| crystal | space group | system | method | energy of Ce³⁺'s lowest 4f-5d absorption [eV] | energy of Ce³⁺'s 5d-4f emission [eV] |
|---|---|---|---|---|---|
| CaYSi4N7 | P63 | - | PBEsol ΔSCF, scaled to measurement | 2.41 | 1.88 |
| Sr3H2(BH4)2F2 | C2/m | site: Sr1 | PBEsol ΔSCF, scaled to measurement | 1.81 | 1.39 |